r2SCAN run on Ta3PdZn2 (P4/mmm) finished: a = 3.429 Å, unit-cell parameter c = 8.208 Å, ρ = 13.42 g/cm³, ⟨dNN⟩ = 2.731 Å, Ta–neighbour distance averaged over the 8 closest atoms = 2.771 Å
r2SCAN run on TiAuZnGa (No. 47) finished: a = 3.893 Å, lattice parameter b = 3.910 Å, unit-cell parameter c = 4.106 Å, ρ = 10.09 g/cm³, ⟨dNN⟩ = 2.759 Å
r2SCAN run on SnGeO4 (I-4m2), -0.8% biaxial strain in the (001) plane finished: a = 3.833 Å, unit-cell parameter c = 9.771 Å, ρ = 5.908 g/cm³, ⟨dNN⟩ = 1.917 Å, min. Ge–1NN distance = 1.871 Å, longest Ge bond length in the first coordination shell = 1.946 Å
r2SCAN run on Hg5SSeTe3 (No. 160), +2% uniaxial strain parallel to [0001] finished: a = 4.480 Å, unit-cell parameter c = 56.29 Å, ρ = 7.622 g/cm³, ⟨dNN⟩ = 2.718 Å, min. S–1NN distance = 2.562 Å, longest S bond length in the first coordination shell = 2.689 Å
r2SCAN run on MoP2 (No. 12) finished: a = 8.478 Å, lattice parameter b = 3.170 Å, unit-cell parameter c = 7.491 Å, ρ = 5.970 g/cm³, ⟨dNN⟩ = 2.391 Å, ∠(a, c) of the conventional cell = 119.2 degrees; vs experiment: c = 7.472 Å (X-ray diffraction, on the paper's own axes)
r2SCAN run on YScInGa (No. 216) finished: a = 7.132 Å, ρ = 5.829 g/cm³, ⟨dNN⟩ = 3.088 Å
r2SCAN run on MnIrCoGe (F-43m), at 12 GPa finished: a = 5.827 Å, ρ = 12.71 g/cm³, ⟨dNN⟩ = 2.523 Å
r2SCAN run on AgAlS2 (No. 166), -1% (0001) biaxial strain finished: a = 3.490 Å, unit-cell parameter c = 21.89 Å, ρ = 4.293 g/cm³, ⟨dNN⟩ = 2.366 Å, min. Al–1NN distance = 2.393 Å, longest Al bond length in the first coordination shell = 2.393 Å; vs experiment: unstrained AgAlS2 (chalcopyrite, I-42d): density 3.94 g/cm³
r2SCAN run on Nb3Au2 (No. 139) finished: a = 3.402 Å, unit-cell parameter c = 15.29 Å, ρ = 12.63 g/cm³, ⟨dNN⟩ = 2.845 Å; vs experiment: a = 3.38, c = 15.18 Å (diffraction)
PBEsol run on SrLaO4 (No. 8) finished: a = 6.951 Å, lattice parameter b = 4.051 Å, unit-cell parameter c = 6.756 Å, ρ = 5.105 g/cm³, ⟨dNN⟩ = 2.005 Å, ∠(a, c) of the conventional cell = 96.60 degrees
r2SCAN run on Al2Se2Te (No. 109) finished: a = 7.323 Å, unit-cell parameter c = 10.80 Å, ρ = 3.894 g/cm³, ⟨dNN⟩ = 2.447 Å, min. Te–1NN distance = 2.571 Å, longest Te bond length in the first coordination shell = 2.571 Å
r2SCAN run on MoRu2 (P63/mmc) finished: a = 2.741 Å, unit-cell parameter c = 13.08 Å, ρ = 11.63 g/cm³, ⟨dNN⟩ = 2.679 Å
r2SCAN run on TaMoVCrC2 (No. 99), -1% uniaxial strain parallel to [110] finished: a = 3.088 Å, unit-cell parameter c = 7.153 Å, ρ = 9.831 g/cm³, ⟨dNN⟩ = 2.028 Å, min. Ta–1NN distance = 2.156 Å, longest Ta bond length in the first coordination shell = 2.196 Å
r2SCAN run on InAl2N3 (Imm2), +2.4% biaxial strain in the (001) plane finished: a = 3.288 Å, lattice parameter b = 9.949 Å, unit-cell parameter c = 4.449 Å, ρ = 4.810 g/cm³, ⟨dNN⟩ = 1.941 Å, min. Al–1NN distance = 1.898 Å
r2SCAN run on B3As2Sb (No. 119), external pressure of 5 GPa finished: a = 3.452 Å, unit-cell parameter c = 14.70 Å, ρ = 5.765 g/cm³, ⟨dNN⟩ = 2.094 Å, min. B–1NN distance = 2.071 Å, longest B bond length in the first coordination shell = 2.201 Å
r2SCAN run on RuGa2 (No. 70) finished: a = 4.726 Å, lattice parameter b = 8.186 Å, unit-cell parameter c = 8.682 Å, ρ = 9.512 g/cm³, ⟨dNN⟩ = 2.558 Å, min. Ru–1NN distance = 2.558 Å; vs experiment: a = 8.19, c = 8.712 Å (orthorhombic TiSi2 type, ceramic, powder XRD, on the paper's own axes)
r2SCAN run on Ga5As4Sb (No. 160) finished: a = 4.076 Å, unit-cell parameter c = 49.92 Å, ρ = 5.342 g/cm³, ⟨dNN⟩ = 2.468 Å
r2SCAN run on scheelite-type CaMoO4 (No. 88) finished: a = 5.226 Å, unit-cell parameter c = 11.38 Å, ρ = 4.274 g/cm³, ⟨dNN⟩ = 1.888 Å, min. Ca–1NN distance = 2.443 Å, longest Ca bond length in the first coordination shell = 2.465 Å; vs experiment: a = 5.23, c = 11.44 Å, density 4.35 g/cm³
r2SCAN run on GaAl3N2Sb2 (No. 35) finished: a = 6.263 Å, lattice parameter b = 8.294 Å, unit-cell parameter c = 5.801 Å, ρ = 4.653 g/cm³, ⟨dNN⟩ = 2.163 Å
HSE06 run on PbNb2O6 (No. 12), +3% (001) biaxial strain finished: a = 10.31 Å, lattice parameter b = 3.969 Å, unit-cell parameter c = 7.509 Å, ρ = 5.882 g/cm³, ⟨dNN⟩ = 1.944 Å, min. Pb–1NN distance = 2.533 Å; vs experiment: unstrained PbNb2O6 (phase not stated): density 6.6 g/cm³ (298 K)
r2SCAN run on Mg4CdZnO6 (No. 164) finished: a = 3.033 Å, unit-cell parameter c = 15.02 Å, ρ = 5.148 g/cm³, ⟨dNN⟩ = 2.128 Å
r2SCAN run on HfTaNi4Si4 (No. 65), external pressure of 10 GPa finished: a = 5.061 Å, lattice parameter b = 9.692 Å, unit-cell parameter c = 5.057 Å, ρ = 9.459 g/cm³, ⟨dNN⟩ = 2.320 Å, min. Ta–1NN distance = 2.769 Å
r2SCAN run on TlZnF3 (Pm-3m) finished: a = 4.124 Å, ρ = 7.737 g/cm³, ⟨dNN⟩ = 2.233 Å, Tl–neighbour distance averaged over the 12 closest atoms = 2.916 Å
r2SCAN run on La2AgIn3 (P3m1), at 1.5 GPa finished: a = 4.888 Å, unit-cell parameter c = 7.876 Å, ρ = 7.439 g/cm³, ⟨dNN⟩ = 3.017 Å